Calculated properties

Q: What does optB88-vdW give for TiNbSi (P4/nmm)?
A: The atomic volume is 16.7 A^3/atom.

Task: estimate the LDA result for SrCaAuAg (Amm2).
Answer: atomic volume 26.1 A^3/atom

Task: estimate the PET-OMat-S (machine-learned potential) result for SrRuCuSi2 (I-4m2).
Answer: atomic volume 17.9 A^3/atom

Task: estimate the PBEsol result for Nb6PdAu (Pm-3).
Answer: atomic volume 17.1 A^3/atom

Task: estimate the r2SCAN result for Cd3Sc3P3SeS2 (Cm).
Answer: atomic volume 26.1 A^3/atom

Task: estimate the r2SCAN result for La2AsTe (P4/mmm).
Answer: atomic volume 31.9 A^3/atom

Q: What does r2SCAN+SOC give for AuPdSn (Imm2)?
A: The atomic volume is 20.0 A^3/atom.

Task: estimate the r2SCAN result for indium(II) sulfide (Pnnm) (-1.2% biaxial strain in the (100) plane).
Answer: atomic volume 24.9 A^3/atom
In the lab, unstrained InS (Pnnm) shows a volume of 23.29 Å³/atom (diffraction).

Q: What does r2SCAN give for Rb2AsCl5 (I4mm)?
A: The atomic volume is 31.4 A^3/atom.

Task: estimate the HSE06 result for Ba2SrAs2 (P-3m1) (+1.5% biaxial strain in the (0001) plane).
Answer: atomic volume 37.1 A^3/atom

Task: estimate the r2SCAN result for cubic perovskite barium plumbate.
Answer: atomic volume 15.8 A^3/atom
Measurements on BaPbO3 (C2/m) find a volume of 15.47 Å³/atom (diffraction).

Q: What does PBEsol give for CuAlSiO4 (Imma)?
A: The atomic volume is 9.2 A^3/atom.

Task: estimate the SCAN+rVV10 result for VSn2Se4Te2 (C2/m) (remark: not the ground state).
Answer: atomic volume 25.4 A^3/atom

Q: What does r2SCAN+D3(BJ) give for HfZrTiS6 (P312)?
A: The atomic volume is 21.4 A^3/atom.

Task: estimate the r2SCAN result for MgSc2Au (Fm-3m).
Answer: atomic volume 20.5 A^3/atom

Q: What does SevenNet-0 (machine-learned potential) give for TaHfC2 (R3m)?
A: The atomic volume is 12.1 A^3/atom.

Task: estimate the PBEsol result for half-Heusler ZrIrSb (-1.2% biaxial strain in the (001) plane).
Answer: atomic volume 20.5 A^3/atom

Q: What does PET-OMAD-S (machine-learned potential) give for W3TaSi8 (P4/mmm)?
A: The atomic volume is 13.6 A^3/atom.

Q: What does r2SCAN give for HgZn2S3 (C2)?
A: The atomic volume is 19.8 A^3/atom.

Q: What does PBEsol+U give for Ag2CrO2 (P-3m1)?
A: The atomic volume is 12.9 A^3/atom.

Task: estimate the r2SCAN result for YPd (Cmcm).
Answer: atomic volume 22.4 A^3/atom

Q: What does SevenNet-0 (machine-learned potential) give for ErSF (P4/nmm) (remark: not the ground state)?
A: The atomic volume is 16.0 A^3/atom.
Experiment gives ErSF (P4/nmm) a volume of 15.94 Å³/atom (diffraction).

Task: estimate the PET-MAD-S 1.6 (machine-learned potential) result for SnPb2S2I2 (C2/m).
Answer: atomic volume 34.8 A^3/atom

Task: estimate the PET-OMAD-S+D3(BJ) (machine-learned potential) result for tungstenite (tungsten disulphide) (P63/mmc) (+2% uniaxial strain along [11-20]).
Answer: atomic volume 16.7 A^3/atom
As measured, unstrained WS2 (P63/mmc) has a volume of 17.68 Å³/atom (diffraction).